At the optB88-vdW level, CdHgSe2 in P3m1 (+1.2% uniaxial strain along [1-100]) shows a mean atomic volume of 30.7 Å^3/atom.
According to rev-vdW-DF2, ScGe2SbTe5 in P3m1 has a mean atomic volume of 29.2 Å^3/atom.
Experiment gives MgO (Fm-3m) at ambient pressure a volume of 9.33 Å³/atom (diffraction). According to PBE, rock-salt magnesium oxide (at 6 GPa) has a mean atomic volume of 9.3 Å^3/atom.
According to PBE, SSeTeZn3 in P3m1 (+0.75% biaxial strain in the (0001) plane) has a mean atomic volume of 24.6 Å^3/atom.
According to EAM (force field), Mo2W in Fmmm has a mean atomic volume of 15.8 Å^3/atom.
According to PBEsol, Au3In4Sn2 in P3m1 has a mean atomic volume of 23.8 Å^3/atom.
As measured, CsF (Fm-3m) has a volume of 27.11 Å³/atom (diffraction). According to LDA, CsF in F-43m has a mean atomic volume of 32.0 Å^3/atom.
At the PBEsol level, BGaK2O4 in F-43m (at 7.5 GPa) shows a mean atomic volume of 12.7 Å^3/atom.